DFT results

formula; space group; case; method; remark; result; measured
Mo₃WO₁₂; No. 6; -; PET-OMAD-S (machine-learned potential); doubtful: the cell and its end members may not have kept one structure; energy relative to the composition-weighted average of WO₃ and MoO₃ in their Pbcm forms 2.027 meV per atom; -
W₅Nb₃; No. 115; -; PET-MAD-S 1.6 (machine-learned potential); -; "elastic stiffness c44 78.57 GPa; Poisson's ratio (Hill) 0.294; polycrystalline longitudinal sound velocity 4.790 km/s; transverse sound velocity v_t of the polycrystalline aggregate 2.585 km/s; θ_D from the mean sound velocity 334.2 K"; -
Cd₃Zn₂SeTe₄; No. 119; -; GGA-PBEsol; -; θ_D from the mean sound velocity 184.4 K; -
MgCu₂GeSe₄; No. 121; +3% uniaxial strain along [001], other dimensions held; GW (G0W0 from HSE06); -; theoretical direct band gap 1.133 eV; -
SnO; No. 31; -; DFT-LDA; doubtful: it relaxed to a cell whose proportions differ from the given one's by over 8%; atomic volume 17.0 Å3/atom; SnO (P4/nmm): volume = 17.48 Å³/atom (diffraction)
NbW₄VC₆; No. 187; -; GGA-PBEsol; -; "average DOS within approximately ±0.4 eV of the Fermi level 0.424 states/eV per atom; Hill shear modulus 226.1 GPa; Young's modulus E in the Hill approximation 562.0 GPa; elastic stiffness c11 629.8 GPa; elastic stiffness c12 237.8 GPa; elastic stiffness c13 167.4 GPa"; -
AgSbSe; No. 31; -; rev-vdW-DF2; -; theoretical band gap 0.00 eV; -
BiTe₂; No. 12; -; HISS+SOC; -; theoretical band gap 0.21 eV; -
Cs₂SrMnBr₆; No. 225; -; r²SCAN; without LO-TO splitting; highest optical phonon frequency at Γ 175 cm-1; -
AgCuAl₂Se₄; No. 82; at 4 GPa; r2SCAN+SOC; -; atomic volume 21.9 Å3/atom; -
LaAlSeS; No. 6; -; DFT-LDA; doubtful: the gap is so narrow that the bands may be inverted; electron effective mass m* 0.44 m0; -
CGeSi4; Imm2; -; r²SCAN; -; "average DOS within approximately ±0.2 eV of the Fermi level 0.037 states/eV per atom; Hill shear modulus 80.22 GPa; Young's modulus E in the Hill approximation 194.5 GPa; Poisson's ratio (Hill) 0.212; Vickers hardness (empirical model) 12.11 GPa; polycrystalline longitudinal sound velocity 8.217 km/s"; -
Sn₃Se₂I₂; No. 12; -; HSE; -; "a 14.07 Å; unit cell dimension b 4.350 Å; c lattice constant 8.531 Å; density 4.955 g/cm3; avg. NN distance r_NN 2.892 Å; ∠(a, c) of the conventional cell 99.79 °"; -
La₂Sc₂Ge₂N; No. 139; -; HSE; -; lowest ω_opt(Γ) (< 0 if imaginary) 91.95 cm-1; -
WMo2; P4/nmm; -; GGA-PBEsol; -; atomic volume 15.4 Å3/atom; -
β-InSe; -; +1% uniaxial strain along [11-20], other dimensions held; r2SCAN+D3(BJ); -; lowest ω_opt(Γ) (< 0 if imaginary) 16.17 cm-1; -
VAs₂; No. 12; -; revPBE0; doubtful; theoretical band gap 0.26 eV; -
PdGeTe; No. 216; -; HISS+SOC; -; theoretical band gap 0.00 eV; -
Ag3TaSSe3; R3m; -; GGA-PBEsol; -; atomic volume 27.9 Å3/atom; -
BaMgAg₂V₂O₈; No. 147; +2.25% uniaxial strain along [1-100]; AM05; -; theoretical band gap 2.65 eV; -
Ba₃Sn₂S₇; No. 139; -; GGA-PBEsol; -; "average DOS within approximately ±0.4 eV of the Fermi level 0.304 states/eV per atom; Hill shear modulus 21.49 GPa; Young's modulus E in the Hill approximation 56.86 GPa; elastic stiffness c11 76.73 GPa; elastic stiffness c12 47.59 GPa; elastic stiffness c13 32.22 GPa"; -
Sn3SiGe4; R3m; -; optB88-vdW; -; ΔE_f 0.12 eV per atom; -
4H-ZnS; -; +1.6% uniaxial strain along [0001]; HSE12; -; theoretical band gap 3.72 eV; unstrained ZnS (4H, P63mc): band gap = 3.85 eV
WVS₃Se; No. 156; -; PBEsol+SOC; -; theoretical band gap 0.00 eV; -
Ni₂PdZn₃; No. 123; on the lattice of Rh2PdZn3; HSE; -; theoretical band gap 0.00 eV; -
Cd₅S₃Se₂; No. 160; -; GW (G0W0 from PBEsol); -; theoretical direct band gap 1.337 eV; -
BaCaCu; P4/nmm; -; PET-OMAD-S (machine-learned potential); without LO-TO splitting; highest optical phonon frequency at Γ 171 cm-1; -
HfZrHgIn; I4/mmm; at 15 GPa; HSE; -; theoretical band gap 0.00 eV; -
InAl5As3P3; P3m1; -2% biaxial strain in the (0001) plane; r2SCAN+D3(BJ); -; theoretical direct band gap 1.745 eV; -
MnFe2Ni3; P4/mmm; -; PBEsol+SOC; -; net magnetization 1.82 μB/atom; -
PtCoO₂ delafossite; -; +1.5% shear strain between [0001] and [11-20]; GAM; -; "average DOS within approximately ±0.2 eV of the Fermi level 0.272 states/eV per atom; mean magnitude of the group velocity on the Fermi surface 3.912 10⁵ m/s; strain energy 0.532 meV per atom; τ_shear 1.094 GPa"; -
InGaTe2; I4/mcm; -1.5% uniaxial strain along [100], other dimensions held; MACE-MPA-0 (machine-learned potential); -; lowest ω_opt(Γ) (< 0 if imaginary) -29.74 cm-1; -